tetragonal SrTiO3 (I4/mcm), (100) surface, 8.3 Å film; HSE03; ionization energy: 6.9 eV; vs observed: SrTiO3 (cubic perovskite, Pm-3m): ionisation energy = 7.5 eV ((001) face, photoelectron spectroscopy)
GeSb2Se2Te2 (R3m), sheet, 2 layers; HSE06 (remark: doubtful: the step to a band edge, which was taken from another method's bands, may not hold here); ionization energy: 4.8 eV
γ-indium monoselenide (R3m), free-standing 2D crystal, number of layers: 1; HSE06@PBE; ionization energy: 6.4 eV
Al$_{4}$PAsSb$_{2}$(010) slab (Cm), 6.2 Å thick film; HSE06 (remark: doubtful: the step to a band edge, which was taken from another method's bands, may not hold here); ionization energy: 5.5 eV
Sc$_{2}$TaNbO$_{8}$(001) slab (Immm), 6.8 Å thick film; PBEsol; ionization energy: 7.1 eV
HfSSe (P3m1), free-standing 2D crystal, number of layers: 1; revPBE (remark: doubtful); ionization energy: 5.8 eV
Hf$_{3}$ZrS$_{5}$Se$_{3}$ (Pm), free-standing 2D crystal, 2 layers thick; LDA; ionization energy: 6.1 eV
WMoO$_{6}$ (Pmn2$_{1}$), free-standing 2D crystal, 2 layers thick; HSE06@PBE; ionization energy: 9.3 eV
4H-zinc(II) selenide(10-10) slab, 3.4 Å thick film; LDA; ionization energy: 6.0 eV; vs observed: ZnSe (F-43m): ionisation energy = 6.7 eV (approximate)
SnGeBr$_{2}$I$_{2}$ (P2/m), free-standing 2D crystal, 2 layers thick; r2SCAN+rVV10; ionization energy: 6.0 eV
B$_{2}$NP(11-20) slab (P3m1), 8.7 Å thick film; WC; ionization energy: 4.7 eV
magnesia(001) slab (Fm-3m), 6.3 Å thick film; SCAN; ionization energy: 5.5 eV; vs observed: MgO (Fm-3m): ionisation energy = 6.7 eV (MIES)
LiBeAs(100) slab (P4/nmm), 14.9 Å thick film; HSE06; ionization energy: 4.5 eV
3R-tungsten disulphide (R3m), free-standing 2D crystal, number of layers: 1; PBE; ionization energy: 5.7 eV; vs observed: WS2 (R3m): ionisation energy = 5.74 eV (film, 1 layer)
BN (F-43m), (110) surface, 15.3 Å film; r2SCAN; ionization energy: 6.9 eV
BiSbSe$_{3}$ (R3m), free-standing 2D crystal, 3 layers thick; LDA; ionization energy: 5.5 eV
Bi2Se3, sheet, under +1% of biaxial strain in its plane; PBE; ionization energy: 6.0 eV
TaNbO$_{5}$(010) slab (Cm), 9.6 Å thick film; PBEsol; ionization energy: 6.0 eV
barium zirconium sulfide(11-20) slab (P3m1), 8.9 Å thick film; HSE06@PBE; ionization energy: 4.9 eV
SnGe (F-43m), (110) surface, 8.6 Å film, hydrogen-capped; LDA; ionization energy: 4.3 eV
Sb$_{4}$SeTe$_{5}$ (C2/m), free-standing 2D crystal, number of layers: 1; LDA; ionization energy: 5.2 eV
2H-WSSe, free-standing 2D crystal, 3 layers thick; HSE06@PBE (remark: doubtful); ionization energy: 3.9 eV
AlTaO4 (C2/m), (001) surface, 6.1 Å film; HSE03; ionization energy: 7.8 eV
W$_{2}$MoS$_{4}$Se$_{2}$, free-standing 2D crystal; PBEsol; ionization energy: 5.6 eV